Q: What does DFT-PBE give for Ni2ZnAl (Fm-3m)?
A: The cell volume per atom is 12.1 Å³/atom.

Task: estimate the DFT-PBE result for Fe4LaY (F-43m).
Answer: ρ 7.43 g/cm3, energy relative to competing phases 80 meV per atom, atomisation energy per atom 4.65 eV/atom and Fermi-level density of states 1.08 per eV per atom

Task: estimate the DFT-PBE result for Cr2O6Ti (P42/mnm).
Answer: bulk modulus B 222 GPa

Task: estimate the DFT (r2SCAN) result for EuO3Rb3 (C2/m).
Answer: cell volume per atom 24.2 Å³/atom

Task: estimate the DFT (r2SCAN) result for FeSi (Pnma).
Answer: ρ 5.79 g/cm3, energy relative to competing phases 99 meV per atom, atomisation energy per atom 4.84 eV/atom and Fermi-level density of states 0.50 per eV per atom
In the lab, FeSi (P213) shows a density of 6.1 g/cm³ (300 K).

Task: estimate the DFT-PBE result for TlFeBr3 (Amm2).
Answer: E_form -0.61 eV/atom

Q: What does DFT-PBE give for BaTe3 (P63/mmc)?
A: The ρ is 6.36 g/cm3, the energy relative to competing phases is 214 meV per atom, the atomisation energy per atom is 2.98 eV/atom and the Fermi-level density of states is 0.84 per eV per atom.

Q: What does r²SCAN+rVV10 with independent particles and HSE06's gap, where absorption reaches 1 per μm give for CdI4Mg (Cm) (gap: HSE06, wavelength: 589, thickness: 500) (remark: by direct transitions alone, 0.39 eV above the indirect gap)?
A: The photon energy at which the absorption coefficient reaches 1 μm⁻¹ is 3.78 eV.

Task: estimate the DFT (r2SCAN) result for CuP2O6 (C2/c).
Answer: current spin polarization P (maximized over direction) 0.0 %, largest altermagnetic splitting between spin-up and spin-down bands 0.00 eV, average altermagnetic (AM) splitting of opposite-spin bands 0.000 eV and E(lowest non-altermagnetic order) − E(lowest altermagnetic order) -0.2 meV per magnetic atom

Q: What does optB86b-vdW give for AcCl2F (P21/m)?
A: The ρ is 5.43 g/cm3 and the energy relative to competing phases is 11 meV per atom.

Q: What does DFT-PBE give for BaLaLiTe3 (Cmcm)?
A: The E_form is -1.55 eV/atom.

Q: What does r²SCAN+U+rVV10 give for MnWCl5 (C2221)?
A: The total magnetic moment per atom is 0.00 μB per atom.

Q: What does r²SCAN+rVV10 give for CuLa2O6Tc (P21/c)?
A: The total magnetic moment per atom is 0.00 μB per atom.

Q: What does DFT (r2SCAN) give for Tl2Ba2O5 (Cc)?
A: The E_form is -1.77 eV/atom.

Q: What does r²SCAN+U give for BaCo4O7Sn (I-4)?
A: The cell volume per atom is 12.9 Å³/atom.

Q: What does the Hubbard-I limit (on PBEsol, with multiplets scaled to measurement) give for Sr2EuSbO6 (R-3)?
A: The energy to transfer an electron from the filled bands into the 4f shell is 3.3 eV and the Hubbard-I lanthanide valency is 3.

Q: What does DFT-PBE give for orthorhombic perovskite Br3CsEu?
A: The calculated min. direct gap is 0.86 eV.
When it is measured, the optical gap is 2.9 eV (powder, diffuse reflectance).

Q: What does r²SCAN+U give for CdCr2O7 (R-3c)?
A: The ρ is 3.03 g/cm3 and the energy relative to competing phases is 17 meV per atom.

Q: What does vdW-DF3-opt2 give for hexagonal GeSb2Te4?
A: The cell volume per atom is 30.9 Å³/atom.

Q: What does DFT-PBE give for AgBi2ClSe3 (P21/m)?
A: The total magnetic moment per atom is 0.00 μB per atom.

Q: What does DFT-PBE give for trirutile Fe2O6Te?
A: The ρ is 5.57 g/cm3, the energy relative to competing phases is 45 meV per atom and the atomisation energy per atom is 4.53 eV/atom.

Q: What does DFT (r2SCAN) give for KLi3Te2 (P4/nmm)?
A: The electronic contribution to the dielectric constant from r2SCAN is 4.31.

Q: What does DFT-PBE give for calcite-type TiBO3 (R-3c)?
A: The largest site-resolved magnetic moment is 0.74 μB, the spontaneous magnetization is 0.24 T, the absolute value of the spin polarization at EF is 100 % and the energy advantage of parallel spin alignment over the best alternative arrangement is 23 meV per magnetic atom.

Q: What does DFT-PBE give for H2MnO4Si (P21)?
A: The ρ is 2.35 g/cm3, the energy relative to competing phases is 79 meV per atom and the atomisation energy per atom is 4.90 eV/atom.